* Ba2ScO3F (No. 129): PBE volume 17.1 Å³/atom
* ordered RbAlSe1.5S0.5 (No. 8): r2SCAN+rVV10 volume 30.4 Å³/atom
* La3AgSnS7 (No. 173): HSE06 volume 23.8 Å³/atom
* sodium tetrachloroferrate (No. 63): r2SCAN+rVV10 volume 26.1 Å³/atom [lab value: NaFeCl4 (P212121): volume 26.45 Å³/atom (diffraction)]
* RbGaH2 (No. 63): HSE06 volume 20.5 Å³/atom [lab value: RbGaH2 (Pnma): volume 19.94 Å³/atom (298 K, diffraction)]
* CsAs2F7 (Fmm2): r2SCAN volume 18.6 Å³/atom
* EuB3O6 (No. 146): r2SCAN volume 8.4 Å³/atom [lab value: EuB3O6 (C2/c): volume 9.87 Å³/atom (293 K, diffraction)]
* Ta2WGeC (No. 63): PBE volume 14.6 Å³/atom
* LiBeN (P-6m2): r2SCAN+rVV10 volume 11.4 Å³/atom [lab value: LiBeN (P21/c): volume 8.58 Å³/atom (diffraction)]
* ScMn2P2 (No. 139): r2SCAN volume 13.6 Å³/atom
* Cs2Co2O5 (No. 12): r2SCAN+U volume 17.2 Å³/atom
* LiScPb (No. 194): r2SCAN volume 20.8 Å³/atom
* NaCoSnO4 (No. 143): r2SCAN volume 10.5 Å³/atom
* CmRu2Si2 (No. 139): r2SCAN volume 16.9 Å³/atom
* AuS2I (No. 12): r2SCAN+rVV10 volume 25.0 Å³/atom
* AgGaSeS (P21/c): PBE volume 23.4 Å³/atom